Formula & Symmetry & Case & Method & Remark & Result & observed \\
\hline
Cd2Hg2SeTe3 & P3m1 & (11-20) surface, 11.3 Å film & AM05 & doubtful: it includes the strain energy of another functional's geometry & surface energy σ 0.15 J m-2 & - \\
cubic K$_{2}$AgSbCl$_{6}$ & - & - & DFT (PBE) & - & theoretical energy gap 1.18 eV & - \\
FeNiAs4 & R-3m & Si substituting for As (4-fold site), 1 in 16 & DFT (PBEsol) & - & substitution energy E$_{sub}$ -0.25 eV & - \\
TlGeF$_{3}$ & - & Pb substituting for Tl in a sheet, site fraction 1/4 & DFT (PBEsol) & doubtful & lattice constant b 5.392 Å; per-atom area change ΔA/A$_{0}$ -3.837 % & - \\
Fe & - & (001) slab, thickness: approx. 7 Å & WC & - & density of electronic states g(E) within roughly 0.2 eV on either side of the Fermi level 1.177 states/eV per atom; spin polarization near E$_{F}$ -28.27 %; maximum atom-resolved spin moment 2.834 μB & - \\
rock-salt HfC(001) slab & Fm$\bar{3}$m & 7.0 Å thick film & DFT (PBEsol) & - & WF 3.98 eV & HfC (Fm-3m): work function = 4 eV \\
Ni$_{7}$Pt & Fm$\bar{3}$m & Au substituting for Ni (next to 12 Ni), 14.3% Au-doped & LDA (VWN) & - & density of electronic states g(E) within roughly 0.4 eV on either side of the Fermi level 1.576 states/eV per atom; spin polarization near E$_{F}$ -56.33 %; total magnetization of the cell 3.886 μB; maximum atom-resolved spin moment 0.612 μB & - \\
ordered Hf$_{0.5}$Ti$_{0.5}$Si$_{2}$ & Amm2 & neutral antisite Hf on the Ti sublattice, 30-atom supercell, elemental reference states & rev-vdW-DF2 & doubtful: it includes the strain energy of another functional's geometry & E$_{f}$ -0.08 eV & - \\
In$_{2}$GaAlN$_{4}$(11$\bar{2}$0) slab & R3m & 5.0 Å thick film & SCAN & - & ionization energy 5.22 eV & - \\
ZrTi$_{2}$N$_{3}$(100) slab & C2/m & 19.6 Å thick film & DFT (PBEsol) & - & WF 2.57 eV & - \\
HfSnS$_{4}$ & P2/m & 2D sheet, 2L & DFT (LDA) & - & E$_{vac}$ − E$_{CBM}$ 6.59 eV & - \\
PtPdSi2 & Pmc21 & (010) surface, 12.0 Å film & PET-OMAD-S (machine-learned potential) & - & surface energy σ 2.12 J m-2 & - \\
SiC$_{7}$ & P$\bar{4}$3m & - & DFT (PBEsol) & - & Hill shear modulus 341.4 GPa; aggregate Young's modulus Y (VRH) 773.1 GPa; mixing energy relative to C and Si in the Fd$\bar{3}$m structure 433.6 meV atom⁻¹; ν$_{H}$ 0.132; theoretical Vickers hardness (H$_{v}$, empirical model) 51.55 GPa; longitudinal wave velocity of the polycrystalline aggregate 15.34 km s⁻¹ & - \\
GaAl4As5 & I-4 & (100) surface, 4.5 Å film & DFT (PBEsol) & - & mean NN distance 2.585 Å; geometric slab thickness excluding atomic radii 3.866 Å; shortest interatomic contact 2.575 Å & - \\
Hg$_{3}$AsSe$_{4}$I & P6$_{3}$mc & 2D sheet, 2L & CHGNet 0.3.0+D3(BJ) (machine-learned potential) & - & cleaving energy 0.37 J m-2 & - \\
fcc Co(110) slab & - & 13.7 Å thick film & DFT (PBE) & - & surface energy σ 2.48 J m-2 & Co (Fm-3m): mean surface energy = 2.282 J/m² (high temperature, near melting point) \\
ordered Sc$_{0.8}$In$_{0.2}$N & C2/m & neutral O interstitial, calculated in a cell of 30 atoms & DFT (PBE) & - & maximum host-atom displacement 0.633 Å & - \\
PtGe$_{2}$(010) slab & Pnnm & 9.3 Å thick film & revPBE & - & theoretical energy gap 0.00 eV & bulk PtGe2 (Pnnm): band gap = 0 eV (metallic, no gap) \\
Tl$_{5}$InI$_{6}$ & - & 2D sheet & DFT (r2SCAN) & - & theoretical energy gap 2.72 eV & - \\
cubic perovskite CaSnO$_{3}$ & Pm$\bar{3}$m & - & SevenNet-0 (machine-learned potential) & - & volume 13.4 Å³/atom & volume = 12.28 Å³/atom (diffraction) \\
Zr2TiN3 & P-3m1 & Ta substituting for Zr, 1 in 8 & DFT (PBEsol) & - & substitution energy E$_{sub}$ 1.51 eV & - \\
Ga6AlAs6Sb & P1 & neutral Sb-on-Ga antisite (site 3 of 6), 28-atom cell, from the pure elements & RPBE & doubtful: it includes the strain energy of another functional's geometry & E$_{f}$ 2.92 eV & - \\
TiMoSi$_{4}$(110) slab & F222 & 8.0 Å thick film & DFT (PBEsol) & - & theoretical energy gap 0.00 eV & - \\
PtAgCu$_{2}$(110) slab & Pmm2 & 6.6 Å thick film & DFT (PBEsol) & doubtful & WF 4.99 eV & - \\